{"formula": "Pb₃ZnSn₂Te₆", "sg": "#38", "case": "on the lattice of Pb3CdSn2Te6", "xc": "LDA", "mean density of states in a window of roughly ±0.4 eV centred on EF [states/eV per atom]": 0.160}
{"formula": "Y₂SiS", "sg": "#12", "xc": "rSCAN", "mean density of states in a window of roughly ±0.4 eV centred on EF [states/eV per atom]": 0.206}
{"formula": "Sc2Ge2Se7", "sg": "C2/m", "xc": "r2SCAN", "mean density of states in a window of roughly ±0.4 eV centred on EF [states/eV per atom]": 0.166}
{"formula": "Ba₃PtAu₂As₃", "sg": "#155", "xc": "LDA", "mean density of states in a window of roughly ±0.4 eV centred on EF [states/eV per atom]": 0.286}
{"formula": "BaCo₂Sb₂", "sg": "#69", "xc": "LDA", "mean density of states in a window of roughly ±0.4 eV centred on EF [states/eV per atom]": 0.878, "spin polarization near EF [%]": -4.82, "maximum local spin moment [Bohr magnetons]": 0.631}
{"formula": "Ta2HfSi3C6", "sg": "P3m1", "xc": "optB86b-vdW", "mean density of states in a window of roughly ±0.4 eV centred on EF [states/eV per atom]": 0.311}
{"formula": "ZnHfBi", "sg": "#129", "xc": "HISS", "mean density of states in a window of roughly ±0.4 eV centred on EF [states/eV per atom]": 0.331}
{"formula": "V", "sg": "Im-3m", "xc": "PBEsol", "mean density of states in a window of roughly ±0.4 eV centred on EF [states/eV per atom]": 1.634, "directionally averaged bare plasma frequency [eV]": 8.414, "orientationally averaged ρλ figure of merit [10⁻¹⁶ Ω m²]": 3.380, "expt.": "plasma energy = 5.16 eV (Drude fit by eye to infrared optical constants)"}
{"formula": "FeCo₂Ir₆", "sg": "#162", "xc": "r2SCAN", "remark": "not the ground state", "mean density of states in a window of roughly ±0.4 eV centred on EF [states/eV per atom]": 0.950, "spin polarization near EF [%]": -10.09, "ω_max(Γ) of the simulation cell [cm^-1]": 280.6, "maximum local spin moment [Bohr magnetons]": 3.125, "FeIr₂–CoIr₂ mixing energy (P-3m1 endmembers as reference) [meV/atom]": -13.44}
{"formula": "TiVTa2O8", "sg": "Imm2", "xc": "optB86b-vdW", "mean density of states in a window of roughly ±0.4 eV centred on EF [states/eV per atom]": 0.405, "spin polarization near EF [%]": 73.88, "maximum local spin moment [Bohr magnetons]": 2.066}
{"formula": "V₂MoCo₉", "sg": "#164", "xc": "r2SCAN", "mean density of states in a window of roughly ±0.4 eV centred on EF [states/eV per atom]": 0.811, "ω_max(Γ) of the simulation cell [cm^-1]": 317.6, "VCo₃–MoCo₃ mixing energy (Pm-3m endmembers as reference) [meV/atom]": 7.778}
{"formula": "Ba₄Mg₄CuAg₃", "sg": "#107", "xc": "rVV10", "mean density of states in a window of roughly ±0.4 eV centred on EF [states/eV per atom]": 0.758}
{"formula": "Ta4Pt", "sg": "Fmmm", "xc": "HSE06", "mean density of states in a window of roughly ±0.4 eV centred on EF [states/eV per atom]": 0.772}
{"formula": "Ta₅TiCN₅", "sg": "#156", "xc": "LDA", "mean density of states in a window of roughly ±0.4 eV centred on EF [states/eV per atom]": 0.424}
{"formula": "Zr₃O", "sg": "#167", "xc": "r2SCAN+D3(BJ)-ATM", "mean density of states in a window of roughly ±0.4 eV centred on EF [states/eV per atom]": 0.520}
{"formula": "ZrCo₅", "sg": "#216", "xc": "r2SCAN", "mean density of states in a window of roughly ±0.4 eV centred on EF [states/eV per atom]": 1.030, "spin polarization near EF [%]": -61.52, "maximum local spin moment [Bohr magnetons]": 1.886}